Calculated properties

orthorhombic GaHg2CuSe4 in Ama2, No. 40 by r²SCAN => atomic volume 25 Å³/atom
rhombohedral Na2CsAs in R-3m, No. 166 by HSE => atomic volume 35 Å³/atom
cubic Hg3BeS4 in P-43m, No. 215, at a pressure of 1 GPa by HSE => atomic volume 22 Å³/atom
rhombohedral CdPbSTe in R3m, No. 160, at a pressure of 1 GPa by GGA-PBEsol => atomic volume 26 Å³/atom
cubic PbSn3Pd2 in Pn-3m, No. 224 by r²SCAN => atomic volume 24 Å³/atom
orthorhombic Zr2TiC2 in Immm, No. 71, under biaxial strain of +3% in the (001) plane by HSE12 => atomic volume 15 Å³/atom
monoclinic arsenic selenide in C2/m, No. 12, at a pressure of 1.5 GPa by rev-vdW-DF2 => atomic volume 23 Å³/atom; vs observed: As2Se3 (C2/m) at ambient pressure: volume 23.13 Å³/atom (diffraction)
Ba3InO in Pm-3m by MACE-MPA-0 (machine-learned potential) => atomic volume 34 Å³/atom
Ti3Co2Ga3 in P-62m by PET-OMat-S (machine-learned potential) => atomic volume 14 Å³/atom
trigonal Mo3VSe5Te3 in P3m1, No. 156 by r²SCAN+rVV10 => atomic volume 22 Å³/atom
niobium, under biaxial strain of +0.8% in the (110) plane by optB88-vdW => atomic volume 18 Å³/atom; vs observed: unstrained Nb (Im-3m): volume 18.07 Å³/atom (diffraction)
orthorhombic BAl4AsSb4 in Imm2, No. 44 by PET-OMAD-S (machine-learned potential) => atomic volume 25 Å³/atom